Calculated properties

We ran RPBE on Cr2CN in P-6m2 ([0001] axis strained uniaxially by -3%) and found that its density of states N(E) averaged over approximately EF ± 0.2 eV is 0.475 states/eV per atom.
When PbSnAs2 in R3m is calculated with DFT-LDA, the density of states N(E) averaged over approximately EF ± 0.2 eV is 0.499 states/eV per atom and the ⟨vF⟩ is 8.014 10⁵ m/s.
We ran DFT (PBE) on TiMo3 in Cmmm and found that its density of states N(E) averaged over approximately EF ± 0.2 eV is 0.903 states/eV per atom, its ⟨vF⟩ is 4.269 10⁵ m/s, its G_VRH is 87.99 GPa, its isotropic Young's modulus in the Voigt–Reuss–Hill (VRH) scheme is 232.0 GPa, its unscreened plasma energy averaged over polarisation directions is 6.434 eV and its mean ρ0 × λ over crystal directions is 7.001 10⁻¹⁶ Ω m².
We ran DFT (PBEsol) on MgGdCo4 in F-43m (remark: not the ground state; doubtful: the average over energy may be far from the value at the Fermi level itself, and can even change the other way) and found that its density of states N(E) averaged over approximately EF ± 0.2 eV is 1.377 states/eV per atom.
When rock-salt HfC in Fm-3m is calculated with DFT (PBE), the density of states N(E) averaged over approximately EF ± 0.2 eV is 0.139 states/eV per atom, the G_VRH is 184.8 GPa, the isotropic Young's modulus in the Voigt–Reuss–Hill (VRH) scheme is 441.5 GPa, the stiffness matrix element C11 is 513.6 GPa, the stiffness matrix element C12 is 104.0 GPa and the stiffness matrix element C44 is 172.6 GPa. In experiments on it, the shear modulus is 193 GPa (B1 NaCl), the Young's modulus is 428 GPa (nanoindentation), the C11 is 500 GPa (B1 NaCl, 298 K), the C12 is 114 GPa (B1 NaCl, 298 K) and the C44 is 180 GPa (B1 NaCl, 298 K).
When LiIn3 in P6_3/mmc is calculated with rSCAN (remark: doubtful), the density of states N(E) averaged over approximately EF ± 0.2 eV is 0.339 states/eV per atom.
We ran DFT (r2SCAN) on NbPBr in P-6m2 (remark: doubtful) and found that its density of states N(E) averaged over approximately EF ± 0.2 eV is 0.396 states/eV per atom.
We ran WC on Pb2FeHgO4 in P4/mmm and found that its density of states N(E) averaged over approximately EF ± 0.2 eV is 0.275 states/eV per atom, its electron spin polarization in an energy window around EF is -70.11 % and its maximum spin magnetic moment on a single atom is 2.603 Bohr magnetons.
We ran revTPSS on Co2PdNi in Cmmm and found that its density of states N(E) averaged over approximately EF ± 0.2 eV is 0.910 states/eV per atom, its ⟨vF⟩ is 3.598 10⁵ m/s, its electron spin polarization in an energy window around EF is -69.65 % and its maximum spin magnetic moment on a single atom is 1.808 Bohr magnetons.
We ran DFT (PBE) on NbN in P-62m and found that its density of states N(E) averaged over approximately EF ± 0.2 eV is 0.146 states/eV per atom.
When TaRuIrCo in Pmmm (+1.6% axial strain along [100] at fixed cross-section) is calculated with DFT-LDA, the density of states N(E) averaged over approximately EF ± 0.2 eV is 0.838 states/eV per atom, the ⟨vF⟩ is 4.060 10⁵ m/s, the energy relative to the unstrained structure is 4.628 meV atom⁻¹ and the σ (uniaxial, tension positive) is 7.015 GPa.
When Pt in Fm-3m is calculated with DFT (r2SCAN), the density of states N(E) averaged over approximately EF ± 0.2 eV is 1.763 states/eV per atom, the ⟨vF⟩ is 4.316 10⁵ m/s, the G_VRH is 51.01 GPa, the isotropic Young's modulus in the Voigt–Reuss–Hill (VRH) scheme is 144.1 GPa, the stiffness matrix element C11 is 330.6 GPa and the stiffness matrix element C12 is 243.7 GPa. In experiments on it, the shear modulus is 61 GPa (fcc, commercial purity), the Young's modulus is 168 GPa (293 K), the C11 is 346.7 GPa (cubic, single crystal) and the C12 is 250.7 GPa (single crystal, 300 K).
When Y3Sc3FeSb2 in Amm2 ([010] axis strained uniaxially by +2%) is calculated with DFT (PBEsol), the density of states N(E) averaged over approximately EF ± 0.2 eV is 1.060 states/eV per atom, the energy relative to the unstrained structure is 2.346 meV atom⁻¹ and the σ (uniaxial, tension positive) is 1.571 GPa.
When Sc2ZrAs2Se2 in Pmmm is calculated with DFT-LDA, the density of states N(E) averaged over approximately EF ± 0.2 eV is 0.401 states/eV per atom.
We ran DFT (r2SCAN) on T′-Pr2CuO4 in I4/mmm and found that its density of states N(E) averaged over approximately EF ± 0.2 eV is 0.446 states/eV per atom, its electron spin polarization in an energy window around EF is 83.28 % and its maximum spin magnetic moment on a single atom is 1.711 Bohr magnetons. When it is measured, the ordered moment is 0.4 μB (for Cu, at a low temperature, by neutron scattering).
We ran DFT (PBE) on TaNbRu6 in P4/mmm (+1.5% uniaxial strain along [100]) and found that its density of states N(E) averaged over approximately EF ± 0.2 eV is 1.171 states/eV per atom.
When LiY2Al in Fm-3m is calculated with DFT (PBE), the density of states N(E) averaged over approximately EF ± 0.2 eV is 0.830 states/eV per atom and the ⟨vF⟩ is 2.303 10⁵ m/s.
We ran DFT (r2SCAN) on Ag in Fm-3m and found that its density of states N(E) averaged over approximately EF ± 0.2 eV is 0.249 states/eV per atom and its ⟨vF⟩ is 14.98 10⁵ m/s.
We ran DFT (PBE) on ReSnS2Se2 in P3m1 and found that its density of states N(E) averaged over approximately EF ± 0.2 eV is 0.379 states/eV per atom, its electron spin polarization in an energy window around EF is 57.95 % and its maximum spin magnetic moment on a single atom is 0.793 Bohr magnetons.
When Co4GaGe3 in R3 (+1% isotropic strain within the (11-20) plane) is calculated with DFT-LDA, the density of states N(E) averaged over approximately EF ± 0.2 eV is 0.887 states/eV per atom, the electron spin polarization in an energy window around EF is -23.71 % and the maximum spin magnetic moment on a single atom is 0.165 Bohr magnetons.
When CuInF4 in Cmmm is calculated with PBE+U (remark: doubtful), the density of states N(E) averaged over approximately EF ± 0.2 eV is 0.203 states/eV per atom and the electron spin polarization in an energy window around EF is -76.63 %.
When PbBi2RuO6 in Pmm2 is calculated with optB86b-vdW, the density of states N(E) averaged over approximately EF ± 0.2 eV is 0.242 states/eV per atom.
We ran DFT (r2SCAN) on YCd in Pm-3m (remark: doubtful: the average over energy may be far from the value at the Fermi level itself, and can even change the other way) and found that its density of states N(E) averaged over approximately EF ± 0.2 eV is 0.839 states/eV per atom.
We ran DFT (PBEsol) on W4N3 in I4/mmm (external pressure of 4 GPa) and found that its density of states N(E) averaged over approximately EF ± 0.2 eV is 0.678 states/eV per atom.
When BaZn in Pm-3m is calculated with DFT-LDA, the density of states N(E) averaged over approximately EF ± 0.2 eV is 0.735 states/eV per atom, the ⟨vF⟩ is 6.343 10⁵ m/s, the unscreened plasma energy averaged over polarisation directions is 5.090 eV and the mean ρ0 × λ over crystal directions is 12.86 10⁻¹⁶ Ω m².
We ran DFT (PBEsol) on FeCo in R-3m (on the lattice of IrCo) and found that its density of states N(E) averaged over approximately EF ± 0.2 eV is 1.196 states/eV per atom, its ⟨vF⟩ is 2.699 10⁵ m/s, its electron spin polarization in an energy window around EF is -72.93 %, its maximum spin magnetic moment on a single atom is 2.675 Bohr magnetons, its unscreened plasma energy averaged over polarisation directions is 5.985 eV and its ħω_p,ab is 6.088 eV. As measured, unstrained FeCo (Pm-3m) has an ordered moment of 2.9 μB (for Fe).
We ran DFT (r2SCAN) on ordered Si2.5Ge0.5C2 in P3m1 (external pressure of 8 GPa) and found that its density of states N(E) averaged over approximately EF ± 0.2 eV is 0.100 states/eV per atom.
We ran DFT (PBEsol) on TaVN2 in P-6m2 ((0001) biaxial strain, ε∥ = +2%, ε⊥ = 0) and found that its density of states N(E) averaged over approximately EF ± 0.2 eV is 0.120 states/eV per atom, its energy relative to the unstrained structure is 18.90 meV atom⁻¹ and its average in-plane stress (σxx + σyy)/2 (tensile > 0) is 15.33 GPa.
When PtCoGeSi in Pmc21 is calculated with r2SCAN+rVV10, the density of states N(E) averaged over approximately EF ± 0.2 eV is 0.205 states/eV per atom.
We ran DFT (r2SCAN) on AuPb4 in Ccce and found that its density of states N(E) averaged over approximately EF ± 0.2 eV is 0.476 states/eV per atom.
We ran DFT (r2SCAN) on Ga4C in P-43m (external pressure of 8 GPa) and found that its density of states N(E) averaged over approximately EF ± 0.2 eV is 0.287 states/eV per atom.
When Pb2SiC2 in R3m is calculated with DFT-LDA (remark: doubtful), the density of states N(E) averaged over approximately EF ± 0.2 eV is 0.302 states/eV per atom.